Formula & Symmetry & Case & Method & Remark & Result & experiment \\
\hline
niobium ditelluride & R3m, rhombohedral & - & rVV10 & - & V/N 28.0 Å³/atom & NbTe2 (C2/m): volume = 26.20 Å³/atom (diffraction) \\
CdAu$_{2}$Sc & Fm$\bar{3}$m, cubic & on the lattice of CeAu2Cd & DFT-PBEsol & - & electronic DOS in a window of about ±0.2 eV centered on the Fermi energy 0.619 states/eV per atom; mean carrier speed at the Fermi energy 6.243 10⁵ m/s & - \\
Ta2TiWC2 & P3m1 & - & DFT-r2SCAN & doubtful & bulk resistivity at room temperature 45.9 μΩ-cm & - \\
Ga$_{2}$InFe$_{6}$Ti$_{3}$ & Immm, orthorhombic & - & PET-OMat-S (machine-learned potential) & - & formation energy -0.24 eV/atom & - \\
PtSn$_{2}$Se$_{6}$ & P$\bar{3}$1m, trigonal & +0.75% biaxial strain in the (0001) plane & rev-vdW-DF2 & - & V/N 25.6 Å³/atom & - \\
V$_{2}$Nb$_{3}$HfN$_{6}$ & P3m1, trigonal & - & PET-OMAD-S (machine-learned potential) & - & single-crystal elastic constant C44 144.0 GPa; isotropic Poisson ratio (VRH) 0.271; isotropic aggregate V$_{P}$ 7.499 km s⁻¹; transverse wave speed c$_{T}$ in a polycrystalline solid 4.203 km s⁻¹; elastic Debye temperature θ$_{D}$ 648.4 K & - \\
Al2CS & I-42d & - & rMS-RPBEl & - & V/N 15.5 Å³/atom & - \\
PtSnTiSe$_{6}$ & P312, trigonal & - & optB88-vdW & - & lowest zone-center optical phonon frequency (negative if imaginary) -89.21 cm⁻¹ & - \\
Ca$_{4}$Cl$_{3}$FAt$_{4}$ & I$\bar{4}$2m, tetragonal & - & rVV10 & - & calculated minimum direct band gap 2.825 eV & - \\
In$_{2}$C$_{3}$N$_{6}$ & C2/m, monoclinic & +3% uniaxial strain along [100], other dimensions held & DFT-HSE06 & - & lowest zone-center optical phonon frequency (negative if imaginary) -68.34 cm⁻¹ & - \\
AlInHf$_{2}$ & I$\bar{4}$m2, tetragonal & - & MACE-MPA-0 (machine-learned potential) & - & single-crystal elastic constant C44 54.72 GPa; isotropic Poisson ratio (VRH) 0.316 & - \\
Ga$_{2}$In$_{3}$AsP$_{4}$ & R3m, rhombohedral & - & PET-MAD-S 1.6 (machine-learned potential) & - & single-crystal elastic constant C44 31.63 GPa; isotropic Poisson ratio (VRH) 0.276; empirically estimated Vickers hardness 5.285 GPa; isotropic aggregate V$_{P}$ 4.896 km s⁻¹; transverse wave speed c$_{T}$ in a polycrystalline solid 2.724 km s⁻¹; elastic Debye temperature θ$_{D}$ 312.9 K & - \\
Mg$_{2}$Sr$_{2}$SiGe & P4mm, tetragonal & -0.75% uniaxial strain along [110] & optB88-vdW & - & electronic DOS in a window of about ±0.2 eV centered on the Fermi energy 0.103 states/eV per atom; energy relative to the unstrained structure 0.394 meV/atom; axial stress under uniaxial loading (tensile positive) -0.574 GPa & - \\
GaTi$_{2}$Sb$_{3}$ & P$\bar{4}$m2, tetragonal & - & DFT-PBEsol & without LO-TO splitting & highest optical phonon frequency at Γ 260 cm⁻¹ & - \\
LuPd2Ag & C2/m & - & vdW-DF2 & - & electronic DOS in a window of about ±0.4 eV centered on the Fermi energy 0.440 states/eV per atom & - \\
Al$_{3}$Ru & Pmmn, orthorhombic & - & DFT-PBEsol & - & λ 0.501; mean free path of electrons at 300 K 7.367 nm & - \\